Computed values

compound; symmetry; experiment; method; Δn(ω→0) (IPA on HSE06 bands); zero-frequency refractive index n(0) from HSE06 bands in the IPA
orthorhombic sodium chromate; Cmcm, orthorhombic; refractive index 1.765 (powder, at 589 nm, least principal value, grain immersion in white light); HSE06 with independent particles, at long wavelengths; 0.016; 1.86
SnGe2O6; C2/c; -; HSE06 with independent particles, at long wavelengths; 0.023; 1.73
rhombohedral La₃TbO₆; R3̄, rhombohedral; -; HSE06 with independent particles, at long wavelengths; 0.007; 1.90
orthorhombic TlY₂CuSe₄; Cmcm, orthorhombic; -; HSE06 with independent particles, at long wavelengths; 0.041; 2.66
cubic KTl₂MoF₆; Fm3̄m, cubic; -; HSE06 with independent particles, at long wavelengths; 0.000; 1.67
In2Si2O7; C2/m; -; HSE06 with independent particles, at long wavelengths; 0.059; 1.72
tetragonal Ba₂MgGe₂O₇; P4̄2₁m, tetragonal; -; HSE06 with independent particles, at long wavelengths; 0.034; 1.69
tetragonal Cs₃MnF₇; P4/mbm, tetragonal; -; HSE06 with independent particles, at long wavelengths; 0.005; 1.54
tetragonal Ga₂SnTe; I4̄2d, tetragonal; -; HSE06 with independent particles, at long wavelengths; 0.054; 3.58
tetragonal Rb₃MnF₇; P4/mbm, tetragonal; -; HSE06 with independent particles, at long wavelengths; 0.006; 1.50
monoclinic MgZn₃O₄; Cm, monoclinic; -; HSE06 with independent particles, at long wavelengths; 0.010; 1.80
NiMnF6; R-3; -; HSE06 with independent particles, at long wavelengths; 0.018; 1.70
double perovskite La₂MgSnO₆; -; -; HSE06 with independent particles, at long wavelengths; 0.026; 1.95
rhombohedral La₂MgMnO₆; R3̄, rhombohedral; -; HSE06 with independent particles, at long wavelengths; 0.035; 2.15
rhombohedral TlFeF₆; R3̄, rhombohedral; -; HSE06 with independent particles, at long wavelengths; 0.007; 1.53
trigonal Rb₃NaCr₂O₈; P3̄m1, trigonal; -; HSE06 with independent particles, at long wavelengths; 0.035; 1.82
tetragonal Mg₂VO₄; I4₁/amd, tetragonal; -; HSE06 with independent particles, at long wavelengths; 0.003; 1.90
calcite-type iron borate; R3̄c, rhombohedral; refractive index 2.1 (calcite type, single crystal, at 525 nm); HSE06 with independent particles, at long wavelengths; 0.050; 1.99
FeOF; P42/m; -; HSE06 with independent particles, at long wavelengths; 0.088; 1.94
cubic MgCr₂Se₄; Fd3̄m, cubic; -; HSE06 with independent particles, at long wavelengths; 0.000; 2.74
CsGdSe4; P4/nbm; -; HSE06 with independent particles, at long wavelengths; 0.436; 2.49
orthorhombic LiSrSb; Pnma, orthorhombic; -; HSE06 with independent particles, at long wavelengths; 0.038; 2.90
rhombohedral LiCa₃RuO₆; R3̄c, rhombohedral; -; HSE06 with independent particles, at long wavelengths; 0.027; 2.11
trigonal PbTi₂O₆; P3̄1m, trigonal; -; HSE06 with independent particles, at long wavelengths; 0.090; 2.31